Task: estimate the LDA+U result for a Bi-for-Cr substitution in CrReO4 in P-43m, No. 215 (substitution level 1/8) (remark: doubtful: the moment doesn't fit the electron count, so bands are partly filled on this k-mesh).
Answer: calculated E_LUMO − E_HOMO 0.000 eV

Q: What does optB88-vdW give for a 2D form of Pt4S4TeSe3 (remark: doubtful)?
A: The electron affinity is 5.2 eV.

Task: estimate the LDA result for GaVC2 in R3m, No. 160.
Answer: hole effective mass (harmonic mean over directions) 0.811 m0

Q: What does MACE-MPA-0 (machine-learned potential) give for a neutral Y vacancy in YScFe4 in F-43m (24-atom cell, from the pure elements)?
A: The defect formation energy is 2.4 eV.

Q: What does GGA-PBEsol give for a C-for-N substitution (site 3 of 4) in germanium nitride (Ge3N4) in P31c, No. 159 (substitution level 1/16)?
A: The calculated E_LUMO − E_HOMO is 0.381 eV.

Q: What does r²SCAN give for a neutral Si vacancy defect in SiGe7 in P-42m, No. 111 ((001) biaxial strain ε = -1.5%, 32-atom cell, Ge-rich limit) (remark: doubtful: it includes the strain energy of another functional's geometry)?
A: The defect formation energy is 3.2 eV.

Task: estimate the r2SCAN+rVV10 result for a 2D form of HfTaSe4 in P2/m, No. 10 (3 ML).
Answer: electronic density of states near the Fermi level (within about 0.2 eV) 0.350 states/eV per atom

As measured, Zr (α (hcp), P63/mmc) has a mean surface energy of 1.9 J/m².
Q: What does GGA-PBEsol give for the (111) surface of Zr in Fm-3m (10.3 Å film)?
A: The surface energy is 1.7 J m⁻².

Task: estimate the r²SCAN result for a Ge-for-Si substitution (site 2 of 2) in Co4HfZrSi4 in P4/mmm, No. 123 (doped with 25% germanium).
Answer: electronic density of states near the Fermi level (within about 0.4 eV) 0.520 states/eV per atom

When Al (Fm-3m) is measured, the volume is 16.60 Å³/atom (diffraction).
Task: estimate the GGA-PBEsol result for aluminum (Al).
Answer: mean atomic volume 16 Å³/atom

Task: estimate the GGA-PBEsol result for neutral interstitial H in A-type yttrium oxide in P-3m1, No. 164 (30-atom supercell).
Answer: displacement d_max of the most displaced host atom 1.034 Å

Task: estimate the GGA-PBEsol result for the (100) surface of Al5As2Sb3 in I-4m2 (4.2 Å film).
Answer: VBM depth below vacuum 5.1 eV

Q: What does HSE06@PBE give for the trigonal potassium hexafluorogermanate(10-10) surface (slab thickness = 9.7 Å)?
A: The calculated minimum direct band gap is 8.333 eV.

Task: estimate the PET-OMAD-S (machine-learned potential) result for Ge substituting for Ga (next to 4 Bi) in InGa2SbBi2 in P3m1 (1 in 8).
Answer: substitution energy 0.4 eV

Task: estimate the GGA-PBEsol result for the Cu2NI(100) surface in C2, No. 5 (slab thickness = 7.0 Å) (remark: doubtful: the average over energy may be far from the value at the Fermi level itself, and can even change the other way).
Answer: electronic density of states near the Fermi level (within about 0.2 eV) 0.510 states/eV per atom

Q: What does GGA-PBEsol give for the InGaS2(100) surface in Pmn21, No. 31 (slab thickness = 5.7 Å)?
A: The electron affinity is 5.0 eV.

Task: estimate the PBE+D3(BJ) result for a sheet of Bi2Sb4Se2Te7 in C2/m (1 layer).
Answer: mean NN distance 3.001 Å, z_max − z_min of the atomic positions 7.471 Å, unit cell dimension a 4.223 Å and cell parameter along the b axis 22.00 Å

Task: estimate the SevenNet-0+D3(BJ) (machine-learned potential) result for TiSi6C7 in R3m, No. 160.
Answer: ΔHf -0.3 eV atom⁻¹

Q: What does GGA-PBE give for the BaLaGaO4(100) surface in I4mm, No. 107 (slab thickness = 9.9 Å)?
A: The electron affinity is 2.3 eV.

Task: estimate the GGA-PBEsol result for a (001)-oriented surface of ruthenium dioxide (RuO2) in P42/mnm, No. 136 (slab thickness = 7.7 Å).
Answer: electronic density of states near the Fermi level (within about 0.2 eV) 0.501 states/eV per atom

Q: What does PET-OMat-S+D3(BJ) (machine-learned potential) give for a 2D form of Mo2S3Se in C2/m, No. 12 (2 ML)?
A: The cleaving energy is 0.5 J m⁻².

Task: estimate the r²SCAN result for PdPtGe in Pm.
Answer: electronic density of states near the Fermi level (within about 0.4 eV) 0.213 states/eV per atom

Measurements on BN (cubic, F-43m) find an electron affinity of -0.3 eV.
Q: What does GGA-PBEsol give for the zinc-blende boron nitride(110) surface (slab thickness = 6.4 Å)?
A: The electron affinity is 4.4 eV.

In experiments on Ni2TlS2 (I4/mmm), the volume is 18.36 Å³/atom (diffraction).
Task: estimate the PET-MAD-S 1.6 (machine-learned potential) result for Ni2TlS2 in I4/mmm, No. 139.
Answer: mean atomic volume 18 Å³/atom

Q: What does HSE06@PBE give for BaSr3F8 in Pm-3m, No. 221?
A: The calculated largest gap near EF is 8.650 eV and the calculated E_LUMO − E_HOMO is 8.650 eV.

Task: estimate the optB88-vdW result for the LiRuGa2(110) surface in Fm-3m, No. 225 (slab thickness = 4.3 Å) (remark: doubtful: it includes the strain energy of another functional's geometry).
Answer: surface energy 1.0 J m⁻²

Q: What does GGA-PBEsol give for RuGeO4 in Cmmm, No. 65?
A: The unit cell dimension a is 6.284 Å, the cell parameter along the b axis is 6.349 Å, the lattice constant c is 3.008 Å, the ρ_calc is 6.576 g/cm3, the mean NN distance is 1.918 Å and the minimum nearest-neighbour distance is 1.903 Å.

Q: What does r²SCAN give for HfPtGe2 in Pmn21, No. 31?
A: The electronic density of states near the Fermi level (within about 0.2 eV) is 0.354 states/eV per atom.

Task: estimate the LDA result for a 2D form of AsSbSe2Te in R3m, No. 160 (1 monolayer) (remark: doubtful).
Answer: VBM depth below vacuum 5.5 eV

Task: estimate the r²SCAN result for the monoclinic KO3Cl(010) surface in P21/m, No. 11 (slab thickness = 5.6 Å).
Answer: surface energy 0.2 J m⁻²

Task: estimate the revPBE result for AlAg in P4/mmm, No. 123 (remark: doubtful: it includes the strain energy of another functional's geometry).
Answer: ΔH_mix from the Fm-3m end members Al and Ag -4.928 meV/atom

Task: estimate the MACE-MPA-0 (machine-learned potential) result for Sc2AlInO6 in R3, No. 146.
Answer: transverse elastic wave velocity in the polycrystal 4.153 km s⁻¹ and elastic Debye temperature θD 613.5 K